Simulation summary

the rubidium lithium arsenide RbLi2As [R-3m, #166] was studied in GGA-PBEsol, where its lowest optical phonon frequency at Γ (imaginary shown as negative) equals 44.21 1/cm.
V6RhNi intermetallic [Pm-3, #200] was studied in PET-OMat-S (machine-learned potential) (remark: without LO-TO splitting), where its highest-frequency Γ mode without LO–TO splitting equals 342 1/cm.
the calcium mercury zinc selenide Ca2HgZnSe4 [R3m, #160] (lattice parameters set to Ca2HgZnS4 values) was studied in evGW0@r2SCAN, where its theoretical electronic band gap equals 1.94 eV.
LaInF6 [Fm-3m] was studied in GGA-PBEsol, where its polycrystalline Poisson's ratio ν (Hill average) equals 0.345.
Sn6Si3Ge [R3m, #160] (P = 1.5 GPa) was studied in GGA-PBEsol, where its mean atomic volume equals 28.0 Å3/atom.
As measured, In5P3As2 (alloy, F-43m) has a band gap of 0.93 eV (film, 4 K, photoluminescence). In5P3As2 [Imm2] was studied in HSE, where its theoretical electronic band gap equals 0.91 eV.
Within r²SCAN, the hafnium vanadium nitride HfV2N [P4/nmm, #129] is found to have an E_form of -0.97 eV/atom.
the potassium lithium beryllium telluride KLiBeTe2 [P3m1, #156] was studied in LDA+U, where its lowest optical phonon frequency at Γ (imaginary shown as negative) equals 58.22 1/cm, its mean electronic dielectric constant ε∞ equals 5.736, its zero-frequency electronic refractive index (directional average) equals 2.395 and its Δn (ne − no) equals -0.176.